DFT results

Within r2SCAN+D3(BJ), a two-dimensional crystal of rhombohedral dibismuth triselenide (1L nanosheet) is found to have a theoretical band gap of 1.25 eV. Measurements on Bi2Se3 (tetradymite-type layered, R-3m) find an optical gap of 0.63 eV (few layers, film, 3 layers, optical absorption). A (10-11)-oriented surface of elemental silicon-XII (H-passivated thin film, t = 5.8 Å) was studied in DFT (LDA), where its theoretical band gap equals 1.21 eV. Measurements on bulk Si (phase not stated) find a band gap of 1.1 eV (indirect, bulk). zinc-blende aluminium arsenide was studied in DFT-HSE06, where its theoretical band gap equals 2.08 eV. Experimentally, it has a band gap of 2.17 eV (300 K, indirect). zinc-blende GaN (F-43m) was studied in PBE0@PBE, where its theoretical band gap equals 3.65 eV. Measurements on it find a band gap of 3.3 eV (zincblende, low temperature). AlSc2N3 (Immm) was studied in DFT-PBE, where its theoretical band gap equals 0.50 eV. skippenite (Bi2Se2Te) (R-3m) was studied in HSE06@PBE, where its theoretical band gap equals 1.17 eV. As measured, Bi2Se2Te (alloy, R-3m) has a band gap of 0.25 eV (ARPES at 10-80 K). Within DFT (LDA), a (11-20)-oriented surface of YAlN2 (R3m) (5.1 Å thick film) is found to have a theoretical band gap of 0.91 eV. Within DFT-HSE06, LaLu5Al2O12 (Cm) is found to have a theoretical band gap of 5.66 eV. Within DFT-r2SCAN, a (100)-oriented surface of AlB2N2P (Imm2) (3.8 Å thick film) is found to have a theoretical band gap of 0.00 eV. rock-salt scandium(III) nitride (Fm-3m) was studied in MS2, where its theoretical band gap equals 0.26 eV. In experiments on ScN (Fm-3m), the band gap is 0.9 eV. Within HSE06@PBE, wurtzite ZnS (P63mc) is found to have a theoretical band gap of 3.46 eV. In the lab, ZnS (P63mc) shows a band gap of 3.87 eV. ZrGeSi (C2/c) was studied in DFT-PBEsol, where its theoretical band gap equals 0.00 eV.